First-principles data

| Crystal | Space group | System | Functional | Remark | Result | lab value |
|---|---|---|---|---|---|---|
| MnCoSi | P6₃/mmc | - | GGA-PBEsol | - | average volume per atom 11.0 Å³/atom | MnCoSi (Pnma): volume 12.34 Å³/atom (diffraction) |
| SnSi₃O₈ | C2/m | - | WC | - | direction-averaged hole mass mh (harmonic mean) 1.345 mₑ | - |
| CuInSn2O6 | R3 | - | r²SCAN | doubtful: it includes the strain energy of another functional's geometry | ΔEf -1.53 eV atom⁻¹ | - |
| SnZrSe2Te2 | - | sheet | MS2 | doubtful | density of states within about 0.2 eV of the Fermi energy 0.164 states/eV per atom | - |
| CaZrAsBr | Pmmm | - | GGA-PBEsol | - | density of states within about 0.2 eV of the Fermi energy 0.708 states/eV per atom; Fermi velocity averaged over the Fermi surface 5.066 10⁵ m/s | - |
| rock-salt AgCl | Fm-3m | +1.5% uniaxial strain along [001] | GGA-PBE | - | calculated bandgap energy 0.85 eV | unstrained AgCl (Fm-3m): band gap 3.2 eV (298 K) |
| NiIn₂S₄ | Fd3̄m | - | PET-OMat-S (machine-learned potential) | - | average volume per atom 20.9 Å³/atom | - |
| SnSSe | Cc | -1.6% uniaxial strain along [010] | GGA-PBEsol | - | conduction-band effective mass 0.21 mₑ | - |
| AlInGa2O6 | P-3m1 | +1.5% biaxial strain in the (10-10) plane, other dimensions held | r²SCAN | doubtful: it includes the strain energy of another functional's geometry | strain energy Es 14.02 meV/atom | - |
| In₄NSb₃ | P4̄m2 | - | GGA-PBEsol | - | average volume per atom 28.7 Å³/atom | - |
| MgCdSc4O8 | F-43m | - | GGA-PBEsol | - | C44 82.69 GPa; VRH Poisson's ratio 0.315; aggregate compressional wave velocity VP 7.514 km s⁻¹; polycrystalline transverse sound velocity 3.905 km s⁻¹; elastic-constant Debye temperature TD 561.7 K | - |
| NiPd | R3̄m | - | GGA-PBE | - | crystal density 10.28 g cm⁻³; average nearest-neighbor distance 2.629 Å; a-axis length 2.697 Å; c-axis lattice parameter 12.71 Å; ⟨d⟩ from the Ni site to its 12 NNs 2.663 Å | - |